Calculations on Ba3 Bi2 O7 (I4/mmm) (biaxially strained by +2% in the (001) plane) with DFT (r2SCAN) yield a V/N of 18.2 A^3/atom. With hybrid DFT (HSE06), we obtain for Fe4 Si1 Ti3 (Im-3m) (under 15 GPa pressure) a D(E) averaged from about 0.2 eV below to about 0.2 eV above EF of 0.064 states/eV per atom. With hybrid DFT (HSE06), we obtain for ordered Ba0.25Sr0.75O2 (Pmm2) (+2.25% shear deformation between [001] and [100]) a computed band gap of 4.15 eV. Calculations on Br2 Cl4 Cs2 La1 Na1 (P4/mmm) (P4/mmm chemical order, 33% hetero-pairs) with DFT (r2SCAN) (remark: doubtful: it includes the strain energy of another functional's geometry) yield a total energy with respect to the I4/mmm-ordered phase of 51.82 meV atom⁻¹. With rev-vdW-DF2, we obtain for S4 Ta2 Te2 W1 (P3m1) a V/N of 21.7 A^3/atom. With DFT-PBEsol, we obtain for KNaTa2O6 (Amm2) (at 10 GPa) a maximum first-shell O–neighbour separation r_max of 1.971 Å and a relative volume change of -4.322 %. Calculations on Bi2 Mg1 O6 (Cmmm) with PBEsol+D3(BJ) yield a computed band gap of 0.00 eV. As measured, Bi2 Mg1 O6 (P42/mnm) has an optical gap of 1.61 eV (diffuse reflectance). With rSCAN, we obtain for niobium monosulfide (NbS) (Fm-3m) a D(E) averaged from about 0.2 eV below to about 0.2 eV above EF of 0.908 states/eV per atom and a ⟨vF⟩ of 7.185 10⁵ m/s. Calculations on C15 TaCo2 (Fd-3m) with PBEsol+SOC yield a D(E) averaged from about 0.2 eV below to about 0.2 eV above EF of 1.449 states/eV per atom, a maximum atom-resolved spin moment of 0.358 Bohr magnetons and a largest orbital moment magnitude on any atom of 0.028 Bohr magnetons. With DFT (r2SCAN), we obtain for Au1 Co2 Hf2 (P4/mbm) a D(E) averaged from about 0.2 eV below to about 0.2 eV above EF of 0.897 states/eV per atom, a G_VRH of 59.78 GPa, a Young's modulus (Voigt–Reuss–Hill average) of 161.0 GPa, an elastic constant C11 of 241.1 GPa, an elastic constant C12 of 132.6 GPa and an elastic constant C13 of 154.6 GPa. Calculations on Al1 Ni3 Pd3 Ti5 (Imm2) (under 9 GPa pressure) with DFT (r2SCAN) yield a cell parameter a of 4.048 Å, a lattice parameter b of 11.90 Å, a c lattice constant of 6.743 Å, a density ρ of 7.785 g/cm³, a mean distance to the closest neighbouring atom of 2.542 Å and a minimum distance from Al to its nearest neighbors of 2.482 Å. Calculations on V2Co (I4/mcm) with DFT (r2SCAN) yield an incompressibility of 222 GPa. Calculations on B-Ta2O5 (C2/c) (+1.5% uniaxial strain along [100]) with hybrid DFT (HSE06) yield a computed minimum vertical band gap of 4.744 eV, a ΔE vs. the undeformed cell of 2.174 meV atom⁻¹ and a stress along the uniaxial loading direction (positive for tension) of 4.056 GPa. When unstrained Ta2O5 (Amm2) is measured, the band gap is 4.0 eV (powder, diffuse reflectance). Calculations on Co2 Li1 Zr2 (Immm) (uniaxially strained by -3% along [010], zero transverse strain) with DFT (r2SCAN) yield a mean distance to the closest neighbouring atom of 2.407 Å, a minimum distance from Zr to its nearest neighbors of 2.539 Å and a maximum first-shell Zr–neighbour separation r_max of 3.072 Å. With DFT (r2SCAN), we obtain for Be1 Ca1 Se2 (I-42d) a density ρ of 3.872 g/cm³, a mean distance to the closest neighbouring atom of 2.410 Å, a cell parameter a of 6.593 Å, a c lattice constant of 8.170 Å and an average Ca-site bond length (4 nearest neighbors) of 2.906 Å. Calculations on SnHg3Se4 (I-42m) (+2% uniaxial strain along [100]) with MACE-MPA-0 (machine-learned potential) yield a V/N of 33.3 A^3/atom. Calculations on Al3 Ni1 Pt2 (P4/mmm) with DFT (LDA) yield a V/N of 13.2 A^3/atom. Calculations on Ba2 Cd1 Sr1 Te4 (Imma) (Imma chemical order, 62% hetero-pairs) with hybrid DFT (HSE06) yield a computed band gap of 1.58 eV. With vdW-DF3-opt1, we obtain for La2PbI2 (R-3m) (-0.5% biaxial strain in the (001) plane) (remark: doubtful: the gap is so narrow that the bands may be inverted) a directionally averaged hole effective mass (harmonic mean) of 0.598 m0. Calculations on C6H3F3 (C2/c) with r2SCAN+D4 yield an effective mass of electrons of 3.08 m0. With DFT-PBEsol, we obtain for As4 B1 Ga1 In2 (I-42m) an elastic constant C44 of 48.98 GPa, a polycrystalline Poisson's ratio ν (Hill average) of 0.271, an empirical Vickers hardness estimate of 5.779 GPa, a longitudinal acoustic velocity (polycrystalline average) of 4.655 km/s, a polycrystalline transverse sound velocity of 2.609 km/s and a Debye temperature derived from elastic moduli of 306.2 K. With RPA@PBEsol, we obtain for titanium mononitride (TiN) (Pm-3m) (remark: doubtful: it includes the strain energy of another functional's geometry) a formation energy from the elements of -0.66 eV per atom. Experimentally, TiN (B1, Fm-3m) has a formation enthalpy of -337.9 kJ/mol, or -1.751 eV/atom (298.15 K). With DFT-PBEsol, we obtain for Ag1 Hg1 O2 P1 S2 (C2) a V/N of 19.3 A^3/atom. Calculations on PuNTe (P4/nmm) with rVV10 yield a net magnetic moment μ of 1.17 μB/atom.